DFT results

Task: estimate the DFT (PBEsol) result for cubic perovskite ZnKF3 (+2% uniaxial strain along [001], other dimensions held).
Answer: average nearest-neighbor distance ⟨dNN⟩ 2.205 Å, shortest F–neighbor distance in the first coordination shell 2.029 Å and longest F–X distance (X = first-shell neighbor) 2.070 Å

Task: estimate the DFT (PBE) result for LaF3 (space group Pnma, no. 62) (+1% uniaxial strain along [100]).
Answer: V/N 14.7 A^3/atom
In the lab, unstrained LaF3 (P-3c1) shows a volume of 13.80 Å³/atom (diffraction).

Task: estimate the DFT (r2SCAN) result for ScBiAu2O4 (space group P-3m1, no. 164).
Answer: density 9.255 g/cc, average nearest-neighbor distance ⟨dNN⟩ 2.089 Å, unit cell dimension a 3.440 Å, cell length c 12.46 Å and mean Sc-site bond distance (CN = 6) 2.186 Å

Task: estimate the DFT (PBE) result for SnInAu2Sb2 (space group R3m, no. 160).
Answer: electronic density of states near the Fermi level (within about 0.2 eV) 0.438 states/eV per atom

Task: estimate the SevenNet-0 (machine-learned potential) result for Cr4FeMgO8 (space group Imm2, no. 44) (+0.75% uniaxial strain along [100]) (remark: doubtful).
Answer: elastic strain energy 0.195 meV per atom and uniaxial stress (tension positive) 0.776 GPa

Task: estimate the DFT-LDA result for Pb2Ge5Si5 (space group P3m1, no. 156).
Answer: electronic density of states near the Fermi level (within about 0.4 eV) 0.114 states/eV per atom

Task: estimate the PBE+D3(BJ) result for VWS4 (space group P-6m2, no. 187) (+1% biaxial strain in the (0001) plane, other dimensions held).
Answer: magnetic moment per atom 0.13 Bohr magnetons per atom

Task: estimate the DFT (r2SCAN) result for bcc Si (space group Im-3m) (remark: doubtful: it includes the strain energy of another functional's geometry).
Answer: relative total energy (Pm-3m phase taken as zero) 255.8 meV per atom

Task: estimate the MACE-MPA-0 (machine-learned potential) result for CoPd2NiGe4 (space group Pm).
Answer: V/N 15.0 A^3/atom

Task: estimate the PBE+rVV10L+U result for Sn2Co3S2 (space group R-3m, no. 166) (+1% biaxial strain in the (0001) plane).
Answer: largest atomic spin magnetic moment 1.179 μ_B
As measured, unstrained Sn2Co3S2 (rhombohedral shandite, R-3m) has an ordered moment of 0.28 μB (single crystal, for Co, 8 K, elastic neutron scattering).

Q: What does PET-OMat-S (machine-learned potential) give for Al4CoMo (space group R-3m, no. 166) (remark: doubtful: it relaxed to a cell whose proportions differ from the given one's by over 8%)?
A: The V/N is 16.3 A^3/atom.

Task: estimate the DFT (PBEsol) result for Ba3ZrTi2O9 (space group P4mm) (+2.4% uniaxial strain along [100], other dimensions held).
Answer: effective mass of electrons 0.66 mₑ

Task: estimate the r2SCAN+rVV10 result for ZrHfS4 (space group P-3m1, no. 164) (+0.8% biaxial strain in the (0001) plane).
Answer: theoretical energy gap 1.04 eV

Task: estimate the DFT (PBE) result for Al2Sc2GaYN6 (space group C2, no. 5) (at 2 GPa).
Answer: mh* (harmonic average over directions) 0.480 mₑ

Q: What does DFT (PBE) give for Al6AgCo3Ir2 (space group P-3m1, no. 164)?
A: The V/N is 13.2 A^3/atom.

Task: estimate the PBE+D3(BJ) result for HgCdI4 (space group P-4m2, no. 115) (-1.5% biaxial strain in the (001) plane).
Answer: elastic strain energy 1.265 meV per atom and mean biaxial stress (tension positive) -0.319 GPa